AuNaO$_{8}$Re$_{2}$ (I-4)
functional: revPBE
remark: doubtful
hole mass (harmonic mean over directions): 3.110 m_e

Au, uniaxial strain ∥ [001]: -1.6%
functional: r2SCAN+D3(BJ)
volume: 17.5 Å³ per atom
measured: unstrained Au (Fm-3m): volume 16.88 Å³/atom (293 K, diffraction)

SnO (Cmc21)
functional: GW (G₀W₀@PBE)
computed smallest direct gap: 2.049 eV
measured: SnO (P4/nmm): smallest direct gap 2.5 eV

Al$_{3}$COs$_{2}$ (Pmn2$_{1}$), P = 8 GPa
functional: DFT (PBEsol)
density of states within about 0.4 eV of the Fermi level: 0.534 states/eV per atom

CdMgO$_{3}$Zn (Imm2), uniaxial strain ∥ [100]: +1.5%
functional: MACE-MPA-0 (machine-learned potential)
energy relative to the unstrained cell: 0.888 meV/atom
uniaxial stress, positive in tension: 1.374 GPa

AgAsO$_{2}$ (P4mm), P = 1.5 GPa
functional: AM05
computed band gap: 0.00 eV

Al$_{2}$Ga$_{4}$P$_{3}$Sb$_{3}$ (P-4m2)
functional: GW (G₀W₀@PBE)
computed smallest direct gap: 0.850 eV

Ba$_{8}$H$_{2}$OSb$_{4}$ (I4/mmm)
functional: DFT (PBEsol)
bulk modulus: 36 GPa

GeHfS$_{8}$Si$_{2}$ (P3m1)
functional: r2SCAN meta-GGA
energy of formation: -0.36 eV per atom

CdHgS$_{3}$Zn (P3m1), (0001) in-plane biaxial strain of +2%
functional: Stillinger-Weber (force field)
lowest optical phonon at the zone centre (negative if imaginary): 57.91 cm⁻¹

Mo$_{2}$Se$_{7}$TeW$_{2}$ (Pm)
functional: optB88-vdW
volume: 22.3 Å³ per atom

Al$_{2}$Au$_{3}$GaTe$_{6}$ (Cm)
functional: DFT (PBE)
density of states within about 0.4 eV of the Fermi level: 0.264 states/eV per atom